Calculated properties

According to rVV10, ScAlGa (No. 139) has a density of states within about 0.2 eV of the Fermi level of 0.526 states/eV per atom. At the GGA-PBEsol level, h-ZrRuP (P-62m) (remark: doubtful: the average over energy may be far from the value at the Fermi level itself, and can even change the other way) shows a density of states within about 0.2 eV of the Fermi level of 0.638 states/eV per atom. At the TM level, SiC (No. 8) (at 3 GPa) shows a density of states within about 0.2 eV of the Fermi level of 0.163 states/eV per atom. At the GGA-PBEsol level, LaCr2Si2C (P4/mmm) (-0.5% uniaxial strain along [001]) shows a density of states within about 0.2 eV of the Fermi level of 0.702 states/eV per atom, an energy relative to the unstrained cell of 0.289 meV/atom and a uniaxial stress, positive in tension of -1.350 GPa. According to GGA-PBEsol, Sc2RuNi (No. 123) (at 20 GPa) (remark: doubtful) has a density of states within about 0.2 eV of the Fermi level of 0.392 states/eV per atom and a mean Fermi velocity of 4.086 10⁵ m/s. At the revTPSS level, CuPSe (No. 31) shows a density of states within about 0.2 eV of the Fermi level of 0.410 states/eV per atom. According to TM, LaWO4 (No. 65) has a density of states within about 0.2 eV of the Fermi level of 0.402 states/eV per atom. According to LDA, Pt3P2 (No. 115) (in the Rh3P2 lattice) has a density of states within about 0.2 eV of the Fermi level of 0.566 states/eV per atom. According to r2SCAN+rVV10, Y2Ni2Si (No. 71) (in the Sc2Ni2Si lattice) has a density of states within about 0.2 eV of the Fermi level of 0.529 states/eV per atom. At the SCAN level, MgY3N (No. 221) ((001) biaxial strain, ε = +3%) (remark: doubtful: the average over energy may be far from the value at the Fermi level itself, and can even change the other way) shows a density of states within about 0.2 eV of the Fermi level of 0.751 states/eV per atom. At the LDA level, ZnSnAs2 (No. 160) shows a density of states within about 0.2 eV of the Fermi level of 0.084 states/eV per atom. According to HSE, Rh2AgZn3 (Cmmm) has a density of states within about 0.2 eV of the Fermi level of 0.120 states/eV per atom. At the r2SCAN-L level, Ti3VC2N2 (Cmmm) shows a density of states within about 0.2 eV of the Fermi level of 0.468 states/eV per atom. At the WC level, TiRh7 (Fm-3m) (+3% biaxial strain in the (001) plane) shows a density of states within about 0.2 eV of the Fermi level of 0.973 states/eV per atom. According to rVV10, Sc2Co3Ga (No. 166) (at 2.5 GPa) has a density of states within about 0.2 eV of the Fermi level of 1.238 states/eV per atom. According to HSE, Mg2CdPt3Zn2 (No. 71) has a density of states within about 0.2 eV of the Fermi level of 0.204 states/eV per atom. According to OFR2, YCuAl (No. 189) has a density of states within about 0.2 eV of the Fermi level of 0.497 states/eV per atom. At the r²SCAN level, CoB2 (No. 194) shows a density of states within about 0.2 eV of the Fermi level of 0.396 states/eV per atom. At the HSE12s level, CrPtS2 (R-3m) (remark: doubtful: it relaxed to a cell whose proportions differ from the given one's by over 8%) shows a density of states within about 0.2 eV of the Fermi level of 0.200 states/eV per atom, a spin polarisation near the Fermi level of 17.34 % and a largest spin moment on one atom of 2.944 μB. According to r²SCAN, LaY4Cd (P4/mmm) has a density of states within about 0.2 eV of the Fermi level of 1.362 states/eV per atom, a Drude plasma energy (mean over directions) of 2.672 eV, a Drude plasma energy (in the basal plane) of 2.929 eV, a Drude plasma energy (along c) of 2.062 eV, a resistivity times mean free path, ρλ (mean over directions) of 19.22 10⁻¹⁶ Ω m² and a resistivity times mean free path, ρλ (in the basal plane) of 16.62 10⁻¹⁶ Ω m². At the GGA-PBEsol level, Heusler NbCo2Al (No. 225) (under +4.5% shear between [001] and [110]) shows a density of states within about 0.2 eV of the Fermi level of 0.376 states/eV per atom, a mean Fermi velocity of 2.975 10⁵ m/s, a spin polarisation near the Fermi level of 45.25 %, a largest spin moment on one atom of 1.010 μB, an energy relative to the unstrained cell of 10.03 meV/atom and a shear stress of 5.551 GPa. Experiment gives unstrained NbCo2Al (Fm-3m) an ordered moment of 0.67 μB (for Co). According to r²SCAN, InZnAsO (No. 166) has a density of states within about 0.2 eV of the Fermi level of 0.183 states/eV per atom. According to TM, InBSb2 (No. 115) has a density of states within about 0.2 eV of the Fermi level of 0.134 states/eV per atom. At the HSE level, YZn5Sb (No. 123) shows a density of states within about 0.2 eV of the Fermi level of 0.349 states/eV per atom, a shear modulus (Hill average) of 30.37 GPa, a Young's modulus (Hill average) of 77.42 GPa, an elastic constant C11 of 82.78 GPa, an elastic constant C12 of 51.12 GPa and an elastic constant C13 of 33.13 GPa.